Simulation summary

- monoclinic V2TiMoSi4 (Pm): MACE-MPA-0 (machine-learned potential) lowest optical-branch frequency at the BZ center (negative for an imaginary mode) 131.2 cm^-1
- ZrInSn (Cmcm): r2SCAN lowest optical-branch frequency at the BZ center (negative for an imaginary mode) 64.26 cm^-1
- trigonal Zr3VIn2C2 (P3m1): TM atomic volume 17 Å3/atom
- tetragonal RhAu (I41/amd): WC DOS near E_F (about ±0.2 eV) 1.225 states/eV per atom, average Fermi velocity 2.847 10⁵ m/s, spin polarisation of the electronic states near the Fermi level -9.38 %, max. atomic spin moment m_s 0.815 μB
- rhombohedral ordered In0.6Ga0.2Al0.2N (R3m), -3% biaxial strain in the (10-10) plane: PET-OMat-S (machine-learned potential) lowest optical-branch frequency at the BZ center (negative for an imaginary mode) 53.58 cm^-1
- tetragonal TiNiIn5 (P4/mmm): optB86b-vdW+SOC DOS near E_F (about ±0.2 eV) 0.650 states/eV per atom
- CsMgAs (C2/m): HSE06 theoretical E_g 1.2 eV
- monoclinic InPS2Se2 (C2): RPA@r2SCAN E_form -0.4 eV/atom
- rhombohedral LuCdPO (R-3m): r2SCAN theoretical direct gap E_g,dir 0.910 eV
- tetragonal Au4Li (I4/mmm), on the lattice of Au4Cu: r2SCAN DOS near E_F (about ±0.2 eV) 0.284 states/eV per atom, orientationally averaged unscreened plasma frequency 8.111 eV, in-plane Drude plasma frequency 8.360 eV, Drude plasma frequency for light polarized along c 7.589 eV, ⟨ρλ⟩ (orientational average) 9.559 10⁻¹⁶ Ω m², bulk resistivity × MFP, basal plane 8.976 10⁻¹⁶ Ω m²
- CsCl-type cobalt monosilicide (Pm-3m), +1% uniaxial strain along [001], other dimensions held: r2SCAN magnetization M 0.5 Bohr magnetons per atom
- tetragonal niobium arsenide (I41md), +1.2% biaxial strain in the (100) plane: PET-MAD-S 1.6 (machine-learned potential) atomic volume 18 Å3/atom; vs experimental value: unstrained NbAs (I41md): volume 17.39 Å³/atom (diffraction)
- trigonal InCdGaF6 (P312), +3.6% biaxial strain in the (0001) plane, other dimensions held: PBE0+SOC theoretical direct gap E_g,dir 4.861 eV
- tetragonal TiVSi (P4/nmm): LDA E_form -0.7 eV/atom
- hexagonal Li2AuCuTe2 (P-6m2): PBEsol compression modulus 43 GPa
- W2VSi2C5 (P3m1): r2SCAN+SOC E_form 0.2 eV/atom
- orthorhombic Tl3GaO4Cl4 (Fmm2): SCAN+rVV10 atomic volume 20 Å3/atom
- rhombohedral ordered BiInS0.5Te2.5 (R3m): rVV10 (remark: without LO-TO splitting) highest optical phonon frequency at Γ 191 cm^-1
- monoclinic ordered Ge0.625Si0.375 (Pm), +1.2% biaxial strain in the (001) plane: r2SCAN theoretical direct gap E_g,dir 0.461 eV
- orthorhombic Y2AlSi3 (Imm2): HSE06 DOS near E_F (about ±0.2 eV) 0.368 states/eV per atom
- tetragonal VRuNi2 (P4/mmm): PBEsol DOS near E_F (about ±0.2 eV) 0.939 states/eV per atom, average Fermi velocity 2.318 10⁵ m/s, Hill-averaged shear modulus G_H 130.6 GPa, Hill-averaged Young's modulus 336.3 GPa, second-order elastic constant C11 371.4 GPa, second-order elastic constant C12 232.4 GPa
- orthorhombic ordered Ba0.5Sr0.5CuCrAs2 (C222): r2SCAN magnetization M 0.6 Bohr magnetons per atom
- monoclinic copper aluminum diselenide (Pm), at 0.5 GPa: r2SCAN+D3(BJ) (remark: without LO-TO splitting) highest optical phonon frequency at Γ 380 cm^-1
- monoclinic RbTlPdF3Br (Pm): r2SCAN (remark: without LO-TO splitting) highest optical phonon frequency at Γ 501 cm^-1